First-principles data

formula; space group; system; functional; result; experiment
H2MgMnO4; C2/m; -; PBE; "mass density 3.36 g cm⁻³; formation energy with respect to competing phases -1 meV atom⁻¹; atomisation energy per atom 4.54 eV per atom"; -
Ra2TiTcO6; Amm2; -; r²SCAN+U; calculated smallest direct gap 1.50 eV; -
FeAl2I8; C2/m; -; r²SCAN+U+rVV10; E_form -0.66 eV per atom; -
Ir2Li7; P-3m1; -; r2SCAN; V/N 13.3 A^3/atom; -
AgO3Ru; R-3; -; r2SCAN; "mass density 6.72 g cm⁻³; formation energy with respect to competing phases -23 meV atom⁻¹; atomisation energy per atom 4.34 eV per atom"; -
EuNPt; P42/mmc; -; the Hubbard-I limit (on PBEsol, with multiplets scaled to measurement); valence of the f ion in the Hubbard-I limit 2; -
As6Ba3Cr4Mn2; I4/mmm; -; PBE; V/N 21.9 A^3/atom; -
Co3LiS4; I-42m; -; r2SCAN; "highest magnetic moment on any atom 2.24 Bohr magnetons; abs(P(EF)) 95 %; energy by which FM order is favored over the best competing order -148 meV per magnetic atom"; -
CrMgO4; Cmcm; -; r2SCAN; calculated smallest direct gap 2.76 eV; -
AlClS; Pca21; start: r²SCAN; G0W0@r²SCAN; "minimum direct G0W0 band gap (r2SCAN starting point) 7.04 eV; minimum direct gap minus fundamental gap from G0W0 on top of r2SCAN 0.06 eV"; -
Co5Ni3; P4/mmm; -; r2SCAN; magnetic moment per atom 1.42 μB per atom; -
LiFeP; P4/nmm; -; PBEsol; "mass density 4.02 g cm⁻³; DOS at the Fermi level 0.51 per eV per atom"; -
GdPdPt3; C2; -; r2SCAN; magnetic moment per atom 0.47 μB per atom; -
I6VY; R-3; -; r²SCAN+rVV10; E_form -1.07 eV per atom; -
F6MgZr; R-3; -; r2SCAN; "mass density 3.12 g cm⁻³; formation energy with respect to competing phases -3 meV atom⁻¹; atomisation energy per atom 5.55 eV per atom"; -
ordered ThSe1.5S0.5; Pmn21; -; r²SCAN+rVV10; calculated bandgap 0.80 eV; -
ordered K0.5Na0.5MnO2; C2/m; -; r²SCAN+U+rVV10; "mass density 4.20 g cm⁻³; formation energy with respect to competing phases 11 meV atom⁻¹"; -
cubic BiNa3; -; -; HSE06; calculated smallest direct gap 0.12 eV; BiNa3 (P63/mmc): band gap = 0.36 eV (film, 1 layer, 5 K, scanning tunnelling spectroscopy)
Ba(OH)2·H2O; Pm; -; r²SCAN+rVV10, at 300 K with vibrations; mean atomic volume at T = 300 K (r²SCAN, lattice vibrations included) 10.56 A^3/atom; -
FePt3V2; C2/m; -; r2SCAN; E_form -0.56 eV per atom; -
Mg2N2Sr; P-3m1; -; r²SCANh; magnetic moment per atom 0.00 μB per atom; -
CrO2; P41212; -; r²SCAN+U; "current spin polarization along the optimal direction 0.0 %; largest altermagnetic band splitting 0.00 eV; average altermagnetic spin splitting 0.000 eV; energy of the lowest non-altermagnetic order relative to the lowest altermagnetic order -40.3 meV per magnetic atom"; -
Cd2Fe3O8; C2; -; r2SCAN; "highest magnetic moment on any atom 3.72 Bohr magnetons; magnetization 0.00 T; energy by which FM order is favored over the best competing order -72 meV per magnetic atom"; -
In2AlI7; P1; -; HSE06; calculated smallest direct gap 2.91 eV; -
LuPtSi2; Immm; -; PBE; E_form -0.91 eV per atom; -
CuFeO4Sr2; Fmmm; -; PBE; V/N 14.2 A^3/atom; -
Na3FeV2O8; P-3; -; r2SCAN; magnetic moment per atom 0.00 μB per atom; -
CdO2Sr; R-3m; -; r²SCANh; E_form -2.09 eV per atom; -
HfMoO7Te; P21/m; -; r²SCAN+D4; E_form -2.31 eV per atom; -
O2Sr; I4/mmm; -; G0W0@r²SCAN; calculated smallest vertical QP gap minus fundamental QP gap (G₀W₀ without e–h interaction) 0.00 eV; -
B4TcTh; Cmmm; -; r2SCAN; V/N 11.1 A^3/atom; -
BeCLu; P42/mmc; -; r2SCAN; E_form -0.35 eV per atom; -